Calculations on CrF6 (chromium fluoride) (space group R-3) (under 4 GPa pressure) with r2SCAN+rVV10 (remark: doubtful) yield a volume of 10.5 Å³/atom.
With HSE06, we obtain for AlAsO4 (space group Cmcm) a volume of 10.6 Å³/atom. As measured, AlAsO4 (P3121) has a volume of 13.63 Å³/atom (293 K, diffraction).
With PBEsol, we obtain for CdAs2O6 (space group P-31m) a volume of 11.2 Å³/atom. In experiments on it, the volume is 10.91 Å³/atom (293 K, diffraction).
With PBEsol, we obtain for the Au-Al compound AuAl (space group Pnma) a volume of 17.0 Å³/atom.
With LDA, we obtain for Ca4N4SeS (space group C2) a volume of 16.8 Å³/atom.
Calculations on the Mg-Al-In compound MgAlIn2 (space group I-4m2) with TM yield a volume of 21.3 Å³/atom.
Calculations on LaScSbTe (space group R3m) with PBEsol yield a volume of 28.6 Å³/atom.
With r²SCAN, we obtain for the Ta-Nb compound Ta4Nb5 (space group P-3m1) a volume of 18.0 Å³/atom.